Simulation summary

[r2SCAN+rVV10] molybdenum diselenide (C2/m, No. 12), +2.25% (100) biaxial strain, out-of-plane dimension fixed: mean distance to the nearest neighbour = 2.550 Å, shortest distance from Mo to its first shell of neighbours = 2.512 Å, longest distance from Mo to its first shell of neighbours = 2.851 Å
[SevenNet-0 (machine-learned potential)] HfTiNb2Si8 (P2): lowest optical phonon at the zone centre (negative if imaginary) = 81.84 cm⁻¹
[GGA-PBEsol] In3Al4As4Bi3 (R3m): volume = 29 Å³ per atom
[HSE] SeTe (P63mc, No. 186): density of states within about 0.2 eV of the Fermi level = 0.186 states/eV per atom, mean Fermi velocity = 2.131 10⁵ m/s
[AM05+U+SOC] InOSi (R-3m, No. 166) (remark: doubtful: the gap is so narrow that the bands may be crossed or inverted): theoretical band gap = 0.1 eV
[LDA] CoNi5Pt4 (P4/mmm, No. 123): orbital moment of the most magnetic element = 0.076 μB, Poisson's ratio (Hill average) = 0.324, longitudinal speed of sound in a polycrystal = 5.078 km/s, transverse speed of sound in a polycrystal = 2.590 km/s, elastic Debye temperature = 376.8 K
[PET-OMat-S (machine-learned potential)] As2Hf6Mn (P-62m, No. 189): shear modulus (Hill average) = 59.01 GPa, Young's modulus (Hill average) = 153.6 GPa, elastic constant C11 = 201.8 GPa, elastic constant C12 = 97.46 GPa, elastic constant C13 = 97.68 GPa, elastic constant C33 = 173.1 GPa
[HSE] Y2P (P4/nmm): elastic constant C33 = 197.8 GPa, elastic constant C44 = 53.77 GPa, Poisson's ratio (Hill average) = 0.211, longitudinal speed of sound in a polycrystal = 5.544 km/s, transverse speed of sound in a polycrystal = 3.355 km/s, elastic Debye temperature = 386.7 K
[r2SCAN+SOC] Pt6ScZn (P4/mmm, No. 123): volume = 15 Å³ per atom
[r²SCAN] Fe5MnPd2 (Pmmm, No. 47): density of states within about 0.2 eV of the Fermi level = 0.614 states/eV per atom, spin polarisation near the Fermi level = -55.48 %, largest spin moment on one atom = 3.849 μB
[EAM (force field)] Fe2Ni7 (P-62m, No. 189), (10-10) biaxial strain, ε = -1.2%: volume = 11 Å³ per atom
[HSE] Co5Mo2Rh (Amm2, No. 38) (remark: doubtful: it includes the strain energy of another functional's geometry): formation energy = 0.2 eV per atom
[GGA-PBEsol] cadmium aluminate (P21/m, No. 11), +2% (001) biaxial strain, out-of-plane dimension fixed: hole mass (harmonic mean over directions) = 0.924 m_e, energy relative to the unstrained cell = 12.56 meV/atom, mean in-plane stress, positive in tension = 7.987 GPa
[AM05] ordered Ba2Sr0.5Ca0.5NBi (Cmmm, No. 65): volume = 31 Å³ per atom
[MACE-MPA-0 (machine-learned potential)] B4Mn3 (Immm, No. 71), (100) biaxial strain, ε = -2.4%: volume = 7 Å³ per atom; vs observed: unstrained B4Mn3 (Immm): volume = 8.24 Å³/atom (diffraction)
[LDA] KScTe2 (P63/mmc, No. 194): volume = 30 Å³ per atom
[HSE] GeMn3Te4 (I-42m, No. 121), at the lattice parameters of Cu3GeTe4: density of states within about 0.2 eV of the Fermi level = 0.347 states/eV per atom, spin polarisation near the Fermi level = -0.90 %, largest spin moment on one atom = 4.399 μB
[GGA-PBEsol] ordered In0.5Ga0.5BN2 (P3m1, No. 156): elastic constant C13 = 109.7 GPa, elastic constant C33 = 631.9 GPa, elastic constant C44 = 72.86 GPa, median energy of the optical transitions = 6.869 eV, Poisson's ratio (Hill average) = 0.357, Vickers hardness (empirical estimate) = 10.23 GPa
[GGA-PBEsol] CsF6MnV (P-31c, No. 163): formation energy = -2.7 eV per atom
[HSE] AlCo6Sn5 (Cmmm, No. 65), (010) biaxial strain, ε = +2.4%: magnetic moment = 0.5 μB per atom
[r²SCAN] VS (Cmcm): volume = 13 Å³ per atom; vs observed: VS (P63/mmc): volume = 14.21 Å³/atom (diffraction)
[PBEsol+DMFT] IrMo2O6 (P-3m1, No. 164), P = 7.5 GPa (remark: not the ground state): largest lasting moment of a d shell in the paramagnet = 1.837 μB, largest instantaneous moment of a d shell = 2.174 μB
[WC] AuMgY2 (Fm-3m, No. 225), (111) biaxial strain, ε = +2%: density of states within about 0.2 eV of the Fermi level = 0.864 states/eV per atom, mean Fermi velocity = 3.343 10⁵ m/s
[SCAN] CoNi (C2/m, No. 12): magnetic moment = 1.3 μB per atom; vs observed: CoNi (Fm-3m): saturation moment per atom = 1.2 μB (extrapolated to 0 K and infinite field, magnetic induction)